When FeCoNi (Imm2) (+1% biaxial strain in the (001) plane) is calculated with LDA, the calculated band gap Eg is 0.0 eV.
We ran LDA on tetragonal LiMgO₂ (P4/mmm, tetragonal) (at a pressure of 10 GPa) and found that its DOS within ~0.2 eV of EF is 0.608 states/eV per atom and its mean Fermi speed is 3.172 10⁵ m/s.
We ran GGA-PBE on trigonal KRbAl₂Ge₂O₈ (P3, trigonal) (biaxial ε∥ = +2%, (0001) plane) and found that its out-of-plane strain normal to (0001) is -0.700 %.
We ran GGA-PBE on orthorhombic Pb₂TiSnO₆ (Pmm2, orthorhombic) (biaxial ε∥ = +1.5%, (100) plane) and found that its lattice parameter a is 3.988 Å, its lattice parameter b is 8.123 Å, its lattice constant c is 4.341 Å, its crystallographic density Dx is 7.994 g/cm^3, its mean nearest-neighbor separation is 2.069 Å and its shortest bond length from Sn to its first coordination sphere is 2.026 Å.
When orthorhombic GeSi₂O₆ (C222, orthorhombic) is calculated with GGA-PBE, the conduction-band effective mass is 0.54 m0.
In the lab, unstrained CdIn2Se4 (β, I-4) shows a band gap of 1.3 eV (indirect, absorption edge). We ran PBE0 on defect chalcopyrite CdIn2Se4 (I-4) (+3.6% biaxial strain in the (100) plane) and found that its calculated band gap Eg is 2.2 eV.
Experimentally, In0.75Al0.25P (alloy, P63mc) has a band gap of 2.05 eV (nanostructure, 300 K, cathodoluminescence). We ran HSE06@PBE on monoclinic ordered In₀.₇₅Al₀.₂₅P (Cm, monoclinic) and found that its calculated direct gap Eg,dir is 1.809 eV.
We ran GGA-PBE on orthorhombic PbCdSSe (Pmm2, orthorhombic) and found that its calculated band gap Eg is 0.9 eV.
When tetragonal HfSnO₄ (P4̄m2, tetragonal) is calculated with GGA-PBE, the average volume per atom is 12 Å3/atom.
When orthorhombic ZrTaMn (Imma, orthorhombic) is calculated with GGA-PBE, the average volume per atom is 17 Å3/atom.
When hexagonal delafossite ScCuO₂ (at a pressure of 3 GPa) is calculated with LAK (remark: doubtful), the directionally averaged hole effective mass (harmonic mean) is 5.259 m0.
We ran PET-MAD-S 1.6 (machine-learned potential) on MgCu2-type BaPd₂ (biaxial ε∥ = +2.4%, (001) plane) and found that its average volume per atom is 22 Å3/atom.
When rhombohedral Li₂Ni₃TeO₈ (R3̄m, rhombohedral) is calculated with r²SCAN, the magnetic moment per atom is 0.3 μB per atom.
We ran GGA-PBE on a sheet of Bi₂InSbSe₆ and found that its calculated direct gap Eg,dir is 1.162 eV.
We ran PBE+D3(BJ) on rhombohedral ordered ZnS₀.₈Se₀.₂ (R3m, rhombohedral) (uniaxially strained by -2.25% along [112̄0], zero transverse strain) and found that its calculated direct gap Eg,dir is 1.700 eV.
When triclinic CuWS₄ (P1̄, triclinic) is calculated with r²SCAN, the crystallographic density Dx is 5.426 g/cm^3, the mean nearest-neighbor separation is 2.234 Å, the lattice parameter a is 5.557 Å, the lattice parameter b is 5.908 Å, the lattice constant c is 7.314 Å and the average distance from the S site to its first coordination shell is 2.330 Å.